Simulation summary

OSSn (space group P2$_{1}$3) was studied in PET-MAD-S 1.6 (machine-learned potential) (remark: without LO-TO splitting), where its highest optical phonon frequency at Γ equals 535 cm-1.
Within PBE+D3(BJ), wurtzite CdS (space group P6$_{3}$mc) (remark: without LO-TO splitting) is found to have a highest optical phonon frequency at Γ of 292 cm-1. As measured, CdS (F-43m) has a highest zone-centre phonon of 246 cm⁻¹ (film, 4.1 nm, 100 K, in situ resonant Raman).
ordered In$_{1.5}$Al$_{0.5}$O$_{3}$ (space group R3) was studied in SevenNet-l3i5 (machine-learned potential) (remark: without LO-TO splitting), where its highest optical phonon frequency at Γ equals 614 cm-1.
Within PET-MAD-S 1.6 (machine-learned potential), CdSeSnTe (space group P3m1) (remark: without LO-TO splitting) is found to have a highest optical phonon frequency at Γ of 152 cm-1.
KNb$_{2}$O$_{6}$Sc (space group P4/mmm) was studied in GGA-PBEsol (remark: without LO-TO splitting), where its highest optical phonon frequency at Γ equals 796 cm-1.
CGa$_{2}$Ni$_{2}$Y (space group I4/mmm) was studied in PET-OMat-S (machine-learned potential) (remark: without LO-TO splitting), where its highest optical phonon frequency at Γ equals 714 cm-1.
Within r²SCAN, GaO$_{3}$Sc (space group Cm) (in the unit cell of ScAlO$_{3}$) (remark: without LO-TO splitting) is found to have a highest optical phonon frequency at Γ of 788 cm-1.
BeO (space group P42/mnm) was studied in r²SCAN (remark: without LO-TO splitting), where its highest optical phonon frequency at Γ equals 997 cm-1. In experiments on BeO (bromellite, P63mc), the highest zone-centre phonon is 1097 cm⁻¹ (Raman).